First-principles data

- Ba2FeNbO6 (P4/mmm), -1.5% biaxial strain in the (001) plane: PBE volume 13.7 Å³ per atom
- tetragonal GeHf5N8 (I-4, tetragonal), +1% biaxial strain in the (001) plane: PET-OMat-S (machine-learned potential) volume 13.5 Å³ per atom
- Cr3MnSe4 (P2/m): PET-OMat-S (machine-learned potential) volume 19.3 Å³ per atom
- triclinic ordered Sn0.25Ge0.25Si0.5O2 (P1, triclinic), +1% biaxial strain in the (001) plane: LDA volume 13.9 Å³ per atom
- cubic protactinium antimonide (Pa3Sb4) (I-43d, cubic): PBEsol volume 26.2 Å³ per atom
- trigonal gallium aluminum nitride (GaAl5N6) (P3m1, trigonal): PET-OMat-S (machine-learned potential) volume 10.8 Å³ per atom
- rhombohedral aluminum phosphide (AlP) (R-3m, rhombohedral): PBE volume 21.4 Å³ per atom
- trigonal Si3C (P3m1, trigonal): r²SCAN volume 15.0 Å³ per atom
- trigonal Ga2BP2Sb (P3m1, trigonal): PET-OMAD-S (machine-learned potential) volume 19.2 Å³ per atom
- cubic NiPt intermetallic (Pm-3m, cubic), at 1.5 GPa: SevenNet-0 (machine-learned potential) volume 13.2 Å³ per atom
- trigonal Al3NSb2 (P3m1, trigonal): r²SCAN volume 22.5 Å³ per atom
- hexagonal magnesium aluminum antimonide (Mg14AlSb) (P-6m2, hexagonal), -3.6% biaxial strain in the (10-10) plane: BLYP volume 22.3 Å³ per atom
- trigonal magnesium cadmium zinc oxide (MgCdZnO3) (P3m1, trigonal): SevenNet-l3i5 (machine-learned potential) volume 11.1 Å³ per atom
- hexagonal CuRb4PBr3 (P-6m2, hexagonal), at 1 GPa: RPBE volume 40.5 Å³ per atom
- monoclinic ordered GaP0.5As0.25Sb0.25 (Cm, monoclinic): PBE volume 23.7 Å³ per atom
- trigonal ordered In0.5Al0.5As0.5Sb0.5 (P3m1, trigonal): PBEsol volume 28.5 Å³ per atom
- trigonal iron chromium bismuth oxide (FeCr2BiO8) (P-3m1, trigonal): PBE+U volume 14.7 Å³ per atom
- Au5Sb (R32): LDA volume 17.9 Å³ per atom
- orthorhombic tantalum oxide (Ta2O5) (Pbam, orthorhombic): SevenNet-l3i5 (machine-learned potential) volume 18.1 Å³ per atom; vs lab value: Ta2O5 (Pmmm): volume 12.73 Å³/atom (diffraction)
- orthorhombic barium lead zirconium oxide (BaPbZr2O6) (Pmm2, orthorhombic): SevenNet-0 (machine-learned potential) volume 15.4 Å³ per atom
- trigonal cobalt nickel oxide (CoNi5O6) (P-3m1, trigonal), +1.2% biaxial strain in the (0001) plane: AM05 volume 8.8 Å³ per atom
- tetragonal ordered Sn0.5Si0.5O2 (I-4, tetragonal), +1% biaxial strain in the (110) plane: PBE+D3(BJ) volume 17.5 Å³ per atom
- rhombohedral titanium bismuth iron oxide (TiBiFe2O6) (R3, rhombohedral), +0.8% uniaxial strain along [1-100]: PET-OMat-S (machine-learned potential) (remark: not the ground state) volume 12.2 Å³ per atom
- trigonal yttrium lutetium oxide (YLuO3) (P3m1, trigonal): PBE volume 13.2 Å³ per atom